First-principles data

Q: What does MACE-MPA-0 (machine-learned potential) give for MgSn5Se6 (C2/m, monoclinic)?
A: The bulk modulus is 44 GPa.

Q: What does PET-OMat-S (machine-learned potential) give for BaEr2PdO5 (Immm, orthorhombic)?
A: The lowest q = 0 optical phonon frequency ν_opt (minus sign if imaginary) is -209.9 cm^-1.

Task: estimate the TPSS result for BaAgAlF6 (P312, trigonal) (pressure: 6 GPa).
Answer: strong-absorption onset (α = 10 μm⁻¹) 6.863 eV, R(589 nm) 4.542 %, refractive index at a wavelength of 589 nm 1.542, k at 589 nm 0.000, refractive index at a wavelength of 193 nm 1.777 and k at 193 nm 0.071

Q: What does DFT (PBEsol) give for Ba6NiAu (P-31c, trigonal)?
A: The bulk modulus is 14 GPa.

Q: What does DFT-LDA give for A15 V3Si (under uniaxial strain of +1.5% in the [111] direction, other dimensions fixed)?
A: The theoretical band gap Eg is 0.0 eV.
Experiment gives unstrained V3Si (Pm-3n) a band gap of 0 eV (a metal, no gap).

Task: estimate the rVV10 result for C8H18N4O6 (P21/c) (at 2 GPa).
Answer: average volume per atom 7 Å³ per atom
When C8H18N4O6 (P21/c) at ambient pressure is measured, the volume is 8.67 Å³/atom (100 K, diffraction).

Task: estimate the r2SCAN+rVV10 result for WSnS4 (Cm) (on the lattice of WSnSe4).
Answer: electronic DOS in a window of about ±0.2 eV centered on the Fermi energy 0.294 states/eV per atom

Task: estimate the HSE06 hybrid DFT result for Ba2SnTe3 (C2/c, monoclinic) (pressure: 4.5 GPa).
Answer: theoretical smallest direct gap 1.865 eV

Q: What does HSE06 hybrid DFT give for SrCuGe3 (I4mm) (remark: without LO-TO splitting)?
A: The highest-frequency Γ mode without LO–TO splitting is 228 cm^-1.

Task: estimate the HSE06 hybrid DFT result for HfScAl (P6_3/mmc, hexagonal) (remark: without LO-TO splitting).
Answer: highest-frequency Γ mode without LO–TO splitting 287 cm^-1

Task: estimate the r2SCAN+D3(BJ) result for ordered BiSe1.75S0.25 (Cm, monoclinic) (-1.6% axial strain in the [010] direction).
Answer: largest Se–ligand distance in the first coordination shell 2.943 angstrom and ⟨ε⊥⟩ 0.397 %

Task: estimate the r2SCAN meta-GGA result for AuSn (P2_1/m, monoclinic).
Answer: formation enthalpy -0.1 eV atom⁻¹
Experiment gives AuSn (P63/mmc) a formation enthalpy of -0.158 eV per atom (at 273 K, by metal solution calorimetry).

Q: What does r2SCAN meta-GGA give for 1:2 ordered perovskite Ba3NiNb2O9 (-0.75% axial strain in the [11-20] direction)?
A: The average volume per atom is 13 Å³ per atom.

Task: estimate the PBEsol+DMFT result for Sc5Co4Pd (P4/mmm).
Answer: largest long-lived d-shell local moment in the paramagnetic state 0.239 Bohr magnetons, highest instantaneous on-site magnetic moment of the d electrons 1.421 Bohr magnetons and QP mass enhancement 1.351

Q: What does r2SCAN meta-GGA give for ordered In0.8Al0.2P0.4Sb0.6 (Imm2, orthorhombic) (with the lattice vectors of In4AlAs2Sb3)?
A: The Debye characteristic temperature from elastic data is 248.7 K.

Q: What does GFN1-xTB (tight binding) give for diamond (C)?
A: The bulk modulus is 530 GPa.
When it is measured, the bulk modulus is 441.8 GPa (diamond, single crystal, ultrasonic measurement).